{"compound": "IrCu2", "space_group": "P-3m1", "method": "PBE", "a [Å]": 2.663, "lattice parameter c [Å]": 6.383, "density [g/cm3]": 13.52, "average nearest-neighbor distance [Å]": 2.585, "shortest Cu nearest-neighbour distance [Å]": 2.546, "largest Cu–ligand distance in the first coordination shell [Å]": 2.665}
{"compound": "WCrS2Se2", "space_group": "P3m1", "system": "-1% equibiaxial strain in (0001)", "method": "PBE+D3(BJ)", "a [Å]": 3.129, "lattice parameter c [Å]": 12.35, "density [g/cm3]": 7.260, "average nearest-neighbor distance [Å]": 2.387, "shortest Cr nearest-neighbour distance [Å]": 2.297, "largest Cr–ligand distance in the first coordination shell [Å]": 2.415}
{"compound": "Zr3Si5C8", "space_group": "P3m1", "method": "PBE", "a [Å]": 3.260, "lattice parameter c [Å]": 22.03, "density [g/cm3]": 4.179, "average nearest-neighbor distance [Å]": 1.954, "shortest C nearest-neighbour distance [Å]": 1.864, "largest C–ligand distance in the first coordination shell [Å]": 2.116}
{"compound": "Be3CdO4", "space_group": "Pm", "system": "+1.5% equibiaxial strain in (001)", "method": "PBEsol", "a [Å]": 4.630, "unit cell dimension b [Å]": 2.861, "lattice parameter c [Å]": 5.821, "density [g/cm3]": 4.383, "average nearest-neighbor distance [Å]": 1.668, "shortest Cd nearest-neighbour distance [Å]": 2.155}
{"compound": "Ba3Al2Sn2", "space_group": "Immm", "system": "+0.8% equibiaxial strain in (001)", "method": "r²SCAN", "a [Å]": 4.649, "unit cell dimension b [Å]": 5.321, "lattice parameter c [Å]": 20.61, "density [g/cm3]": 4.582, "average nearest-neighbor distance [Å]": 3.096, "shortest Al nearest-neighbour distance [Å]": 2.545, "expt.": "Ba3Al2Sn2 (Immm): a = 4.594, b = 5.23, c = 20.634 Å (diffraction, on the paper's own axes)"}
{"compound": "Co5Pd", "space_group": "Amm2", "method": "PBEsol", "a [Å]": 8.115, "unit cell dimension b [Å]": 2.541, "lattice parameter c [Å]": 12.99, "density [g/cm3]": 9.945, "average nearest-neighbor distance [Å]": 2.436, "shortest Co nearest-neighbour distance [Å]": 2.393}
{"compound": "PtNi3Al4", "space_group": "R3", "system": "uniaxial [0001] strain of -0.5%", "method": "PBEsol", "a [Å]": 6.594, "lattice parameter c [Å]": 8.065, "density [g/cm3]": 7.859, "average nearest-neighbor distance [Å]": 2.423, "shortest Ni nearest-neighbour distance [Å]": 2.413, "largest Ni–ligand distance in the first coordination shell [Å]": 2.880}
{"compound": "Tm2FeB4", "space_group": "Ibam", "method": "PBE", "a [Å]": 7.733, "unit cell dimension b [Å]": 10.31, "lattice parameter c [Å]": 5.061}
{"compound": "PdAuAg6", "space_group": "P4/mmm", "system": "-0.8% biaxial strain in the (001) plane", "method": "r²SCAN", "a [Å]": 4.049, "lattice parameter c [Å]": 8.252, "density [g/cm3]": 11.67, "average nearest-neighbor distance [Å]": 2.863, "shortest Pd nearest-neighbour distance [Å]": 2.863, "largest Pd–ligand distance in the first coordination shell [Å]": 2.868}
{"compound": "Cr3SbF12", "space_group": "Im-3m", "method": "PBE+U", "a [Å]": 8.045}
{"compound": "Al3Ni2", "space_group": "R-3m", "method": "PBEsol", "a [Å]": 2.744, "lattice parameter c [Å]": 30.70, "density [g/cm3]": 4.936, "average nearest-neighbor distance [Å]": 2.476, "shortest Al nearest-neighbour distance [Å]": 2.409, "largest Al–ligand distance in the first coordination shell [Å]": 2.827, "expt.": "Al3Ni2 (P-3m1): density 4.9 g/cm³"}
{"compound": "Sr6Gd2W3O18", "space_group": "R-3m", "method": "PBE+U", "a [Å]": 5.879, "lattice parameter c [Å]": 42.98}